Ga7NAs6 in R3m; PET-OMat-S (machine-learned potential); Hill-averaged shear modulus G_H: 28.99 GPa; isotropic Young's modulus in the Voigt–Reuss–Hill (VRH) scheme: 75.32 GPa; elastic tensor component C11: 95.76 GPa; elastic tensor component C12: 55.52 GPa; elastic tensor component C13: 30.35 GPa; elastic tensor component C33: 139.7 GPa
ordered Mg0.75Zn0.25S in Cmmm; PBEsol (remark: without LO-TO splitting); highest phonon wavenumber at q = 0 (without LO–TO splitting): 351 cm⁻¹
ZnAlBO4 in I-4, +0.8% (001) biaxial strain; PET-OMAD-S (machine-learned potential); average volume per atom: 10.2 Å3/atom
ordered W0.5Mo0.5Te1.25Se0.75 in Pm; rVV10; average volume per atom: 24.9 Å3/atom
Sn2ZrSe6 in R-3, -3.6% biaxial strain in the (0001) plane, other dimensions held; HSE06+D3(BJ); computed VBM–CBM gap: 0.80 eV
LaGaSeS in Pm; r2SCAN+D3(BJ); ΔH_f: -1.67 eV/atom
Y2LuGaN in P4/mmm, keeping the Y2ScGaN lattice; r2SCAN; mean nearest-neighbor separation: 2.475 Å; mean distance d_avg of the 2 nearest atoms from the Lu site: 2.204 Å
ZrPd2P2 in P-3m1; PBEsol; lowest optical phonon frequency at Γ (imaginary shown as negative): 127.2 cm⁻¹; 300 K lattice-scattering resistivity in the basal plane: 22.83 uOhm cm; phonon-limited electrical resistivity ρ_c at 300 K: 18.53 uOhm cm; λ_ep: 0.567; electronic mean free path at T = 300 K: 4.493 nm
Sr2FeAgO6 in R-3; WC; electronic density of states near the Fermi level (within about 0.2 eV): 0.460 states/eV per atom; spin polarisation of the electronic states near the Fermi level: -16.21 %; maximum spin magnetic moment on a single atom: 2.494 μ_B
scheelite-type ScVO4; LDA; average volume per atom: 9.9 Å3/atom; vs measured: ScVO4 (I41/amd): volume = 11.72 Å³/atom (diffraction)
ordered Cd0.5Zn0.5S in P-4m2, +0.8% uniaxial deformation along [001]; HSE06; computed E_g^dir: 2.351 eV
K2ScBO4 in I-4; SevenNet-0 (machine-learned potential); ΔH_f: -2.47 eV/atom
Ti4C2SbP in P-6m2; AM05; electronic density of states near the Fermi level (within about 0.2 eV): 0.496 states/eV per atom
ordered In0.8Ga0.2As in Imm2; PET-OMAD-S+D3(BJ) (machine-learned potential); Debye temperature Θ_D from the average sound velocity: 241.3 K
CsZnSb in P-6m2; r2SCAN+D3(BJ); computed VBM–CBM gap: 0.74 eV
HfMn2S6 in P-3m1; rVV10; magnetic moment per atom: 0.66 Bohr magnetons per atom
ScGa5N6 in Cm; RPA@r2SCAN; energy relative to the composition-weighted average of GaN and ScN in their F-43m forms: 44.28 meV/atom
YRh2Sn in I4/mmm; r2SCAN; ΔH_f: -0.83 eV/atom
pyrochlore Lu2V2O7 in Fd-3m, uniaxial [110] strain of +2.4%, laterally clamped; r2SCAN+D3(BJ); magnetic moment per atom: 0.18 Bohr magnetons per atom; vs measured: Lu2V2O7 (Fd-3m): net moment = 0.176 μB/atom (at 5 K, by magnetisation measurements, on a polycrystal)
Pb4CdSnS6 in P-3m1; PET-MAD-S 1.6 (machine-learned potential); elastic tensor component C44: 34.67 GPa; ν_H: 0.322; polycrystalline longitudinal elastic wave velocity v_l: 3.625 km/s; v_t (polycrystal): 1.858 km/s; Debye temperature Θ_D from the average sound velocity: 211.3 K
Mo4C3Si in Pmm2; HSE06; ΔH_f: 0.06 eV/atom
ordered MgGe0.5Si0.5P2 in I-4; PBEsol (remark: doubtful); static dielectric constant ε_0: 11.8
ordered Mg0.5Cd0.25Zn0.25Te in P-4m2, P = 1.5 GPa; PBE0; computed E_g^dir: 3.183 eV
RbAgTe in P-6m2; PBEsol; Debye temperature Θ_D from the average sound velocity: 173.2 K
MgSO4 in I-4, -1% uniaxial deformation along [001]; PET-OMat-S (machine-learned potential); energy relative to the unstrained structure: 0.104 meV/atom; stress along the uniaxial loading direction (positive for tension): -0.182 GPa
Ta5Rh in P4/mmm, +1% (001) biaxial strain; r2SCAN; electronic density of states near the Fermi level (within about 0.2 eV): 0.787 states/eV per atom; energy relative to the unstrained structure: 3.408 meV/atom; average in-plane normal stress (+ tensile, − compressive): 3.144 GPa
BaAu in P63/mmc; HSE06; lowest optical phonon frequency at Γ (imaginary shown as negative): 44.24 cm⁻¹
ordered Ca3Mg0.5Cd1.5In0.5Ga0.5 in I4mm; HSE06; average volume per atom: 28.5 Å3/atom
Au3Ag in Pmm2, P = 4.5 GPa; HSE06; lowest optical phonon frequency at Γ (imaginary shown as negative): 50.54 cm⁻¹
BaAl4Ge2Si in P4/mmm; r2SCAN; electronic density of states near the Fermi level (within about 0.2 eV): 0.350 states/eV per atom
YFClI in R3m; HISS; computed VBM–CBM gap: 4.17 eV
Mg4AuCu in I422; r2SCAN; average volume per atom: 18.9 Å3/atom